DFT results

Within r²SCAN, ScAsO4 (scandium arsenate) (Cmmm, No. 65) is found to have a density of 4.82 g/cm³ and a cohesive energy of 5.36 eV/atom.

Na4AuO (Cmcm, No. 63) was studied in optB86b-vdW, where its magnetic moment equals 0.00 μB per atom.

Experimentally, La2CuSbS5 (Ima2) has a band gap of 2.06 eV. Within HSE06, La2CuSbS5 (Pnma) is found to have a calculated band gap of 1.17 eV.

Within PBEsol, the (100) facet of VNiBe2 (Fm-3m, No. 225) is found to have a surface energy of 2.61 J/m².

When BeO (P63mc) is measured, the band gap is 10.6 eV. BeO (P42/mnm) was studied in r²SCAN, where its calculated least direct gap equals 8.09 eV.

Within r²SCAN, the (102) facet of HfTa7SbTeO25 (Amm2, No. 38) (remark: may be polar) is found to have a surface energy of 1.04 J/m².

NbGaSi (Fdd2) (spin-orbit: if heavy) was studied in phonons alone in r2SCAN, at 300 K, where its phonon-limited resistivity at 300 K equals 20.69 μΩ cm and its mean free path of electrons at 300 K in r2SCAN, with any correction for spin-orbit coupling equals 8.7 nm.

NaErO2 (C2/c, No. 15) was studied in r²SCAN, where its bulk modulus equals 109 GPa.

The (010) surface of Ba2LaGaTe3Se2 (Ima2) was studied in r²SCAN, where its ionization energy equals 4.62 eV.

Experimentally, CsDyCdSe3 (Cmcm) has a band gap of 2.51 eV (single crystal, (001) face). Within GW (G₀W₀@r2SCAN), CsDyCdSe3 (Cmcm) (start: r²SCAN) (remark: 4f levels left out) is found to have a calculated band gap of 3.70 eV.

Mo3CH2 (Immm, No. 71) was studied in r²SCAN, where its magnetic moment equals 0.00 μB per atom.

Within r²SCAN, CsPrMgCd2S5 (P3m1, No. 156) is found to have a volume of 27.5 Å³ per atom.

Within HSE06, ordered Mg0.75Zn0.25O (Pm-3m, No. 221) is found to have a calculated band gap of 4.21 eV.

Within r2SCAN+rVV10, the (100) facet of rutile tin dioxide is found to have a surface energy of 1.70 J/m².

CdTe2 (Pa-3) (temperature: 600, bands: hse06, carriers: electrons, doping: 19) was studied in strained cells' levels (r2SCAN, without spin-orbit coupling), where its electrons' deformation potential equals 1.8 eV.

The (111) surface of Ta2Nb4PtAl (Pmmm) was studied in r²SCAN, where its surface energy equals 2.34 J/m².